Fe14Zn3O24 in Imm2
functional: r²SCAN+U
highest magnetic moment on any atom: 3.98 Bohr magnetons
spontaneous magnetization: 1.03 T
ferromagnetic stabilization energy relative to the lowest competing magnetic order: -92 meV per magnetic atom

MnCdGeO4 in Pnma
functional: r²SCAN+U+rVV10
heat of formation: -1.82 eV/atom

Cu3PdSbSe5 in P21
functional: r²SCAN+rVV10
theoretical density: 6.34 g/cm3
decomposition energy ΔEd (compound minus competing phases): 10 meV per atom
E_coh per atom: 3.57 eV/atom
electronic density of states at the Fermi level N(EF): 0.40 per eV per atom

BaGe2 (barium digermanide) in P-3m1
functional: r2SCAN
theoretical density: 5.60 g/cm3
decomposition energy ΔEd (compound minus competing phases): 26 meV per atom
E_coh per atom: 3.87 eV/atom
electronic density of states at the Fermi level N(EF): 0.10 per eV per atom
lab value: BaGe2 (orthorhombic BaSi2 type, Pnma): density 5.14 g/cm³

CaTcB2O6 in R-3
functional: r2SCAN
bulk modulus: 134 GPa

SnZrMgO4 in Pnma
functional: r²SCAN+rVV10
heat of formation: -2.73 eV/atom

CdFe6In6SnO21 in P63/m
functional: r²SCAN+U
mean atomic volume: 12.0 A^3/atom

LiSiBO4 in R3
functional: r2SCAN
magnetic moment: 0.00 μB/atom

Mn2YCaO6 in Pmc21
functional: r2SCAN
remark: not an altermagnet
current spin polarization along the optimal direction: 0.00 %
maximum altermagnetic splitting ΔE_max: 0.00 eV
average altermagnetic (AM) splitting of opposite-spin bands: 0.000 eV

ZrNbMoS5 in Pc
functional: r²SCAN+rVV10
magnetic moment: 0.00 μB/atom

Sc2NiCu in P4/mmm, (110) surface, no spin
functional: r2SCAN
specific surface energy: 1.40 J m-2

GaO in Pnnm
functional: r2SCAN
shear modulus: 36 GPa
Young's modulus E: 75 GPa

InAuZn2O4 in R-3m, (10-17) surface
functional: r2SCAN
specific surface energy: 1.07 J m-2

ZnSbF6 in P-1, no spin
functional: r²SCAN+U+rVV10
mean atomic volume: 13.2 A^3/atom

NbZrSc2N5 in Cmcm, no spin
functional: r2SCAN
mean atomic volume: 11.5 A^3/atom

V2BeO6 in P2
functional: HSE06
calculated bandgap energy: 4.28 eV

Hf2Si in Pnma, (110) surface
functional: r2SCAN
specific surface energy: 2.04 J m-2

BaMgFe4O8 in P-31m
functional: HSE06
calculated bandgap energy: 4.80 eV

Al4Cr4V3Nb in P-3m1
functional: r2SCAN
Young's modulus E: 208 GPa

RhVO4 in I41md
functional: r2SCAN
heat of formation: -1.83 eV/atom

Ag2ZnI4 (silver tetraiodozincate) in I-4
functional: r2SCAN
theoretical density: 5.21 g/cm3
E_coh per atom: 2.23 eV/atom

Nb7Ca9O24 in P-1, (110) surface
functional: r2SCAN
specific surface energy: 1.23 J m-2

CuFeO2 (cuprous ferrite) in P-1
functional: r²SCAN+U
highest magnetic moment on any atom: 3.73 Bohr magnetons
spontaneous magnetization: 0.00 T
lab value: CuFeO2 (delafosite, R-3m): ordered moment 4.4 μB (for Fe); CuFeO2 (delafossite, rhombohedral, R-3m): saturation moment per atom 1.25 μB (powder, in a saturating field, 8 K, pulsed-field magnetization)

RuAlNi2Mg2O8 in Cmm2
functional: r²SCAN+U
highest magnetic moment on any atom: 1.68 Bohr magnetons
spontaneous magnetization: 0.00 T
ferromagnetic stabilization energy relative to the lowest competing magnetic order: -40 meV per magnetic atom

Ag5PO4 in Pmn21
functional: r²SCAN+rVV10
heat of formation: -1.01 eV/atom

TiAsO3 in P21/c
functional: r²SCAN+U+rVV10
mean atomic volume: 12.7 A^3/atom

Hf2Co3IrIn2 in Pn-3m, u: 6.1, double counting: fixed, bands: r2scan, kelvin: 600
functional: r²SCAN+DMFT at 600 K with U = 6.1 eV and a fixed double counting
smaller of the magnetic-ion shares of the valence and conduction band edge states in DMFT, taken as 0 when no gap exists or a wide band sets it: 0.00 %

Ag12Au3Te6SBr in R3
functional: r²SCAN+rVV10
bulk modulus: 48 GPa

BeCuO2 in P42/mmc
functional: HSE06
average altermagnetic spin splitting (HSE06): 0.253 eV

Sr2Ni15Cu2 in R-3m
functional: PBEsol+DMFT at 600 K with a fixed double counting, paramagnetic
DMFT-calculated electronic gap of the paramagnet: 0.0 eV
mass enhancement m*/m from DFT+DMFT: 1.91
γ_DMFT per f.u.: 166.4 mJ/(mol K²)
maximum instantaneous local moment along a single axis (DMFT): 1.01 Bohr magnetons
largest PM-state long-lived site magnetic moment along one axis calculated with DMFT: 0.28 Bohr magnetons

Zn2V5Nb in P-4m2
functional: r2SCAN
bulk modulus: 130 GPa

In2Ca in Imma
functional: derived from r²SCAN and from the RPA on formation and cohesion (on r²SCAN's orbitals)
absolute deviation of the functional's formation energy E_f from the RPA value: 0.14 eV/atom